[GW (G0W0 from PBE)] Pt1 S4 Sn1 (P2/m), -1.5% biaxial strain in the (001) plane (remark: doubtful: the k-points may have missed a band edge, or a crossing of bands): theoretical bandgap = 1.43 eV
[PBE] Mg2GeO4 (P-3m1), -1.6% uniaxial strain along [11-20]: theoretical bandgap = 3.34 eV; vs experimental value: Mg2GeO4 (spinel, Fd-3m): optical gap = 5.1 eV (film, spectroscopic ellipsometry)
[HSE06@PBE] BaSrHf2O6 (P4/mmm): theoretical bandgap = 5.45 eV
[GLLB-SC] Hf1 O8 Si2 Sn1 (Imm2), +1.6% biaxial strain in the (001) plane: theoretical bandgap = 5.53 eV
[HSE06@PBE] Mg1 O2 Zn1 (P4̄m2): theoretical bandgap = 3.59 eV; vs experimental value: Mg1 O2 Zn1 (alloy, P63mc): band gap = 4.5 eV (film)
[optB88-vdW] O1 Se1 W1 (P6̄m2), -1.5% uniaxial strain along [0001]: theoretical bandgap = 0.00 eV
[GW (G0W0 from PBEsol)] BaBrI (F-43m), at 8 GPa: theoretical bandgap = 5.54 eV; vs experimental value: BaBrI (Pnma) at ambient pressure: band gap = 5.58 eV (measured exciton peak)
[revPBE] Pb2TiSnO6 (P4/mmm): theoretical bandgap = 1.87 eV
[PBEsol] Cd1 Ce1 Ni4 (F4̄3m), +1.5% uniaxial strain along [001], other dimensions held: theoretical bandgap = 0.00 eV
[HSE06] BiBr3, sheet: theoretical bandgap = 3.81 eV
[PBE] Ba1 Pt2 Te3 (P4₁2₁2): theoretical bandgap = 0.75 eV
[r2SCAN] Al4 Cu3 Ni5 (P3m1): theoretical bandgap = 0.00 eV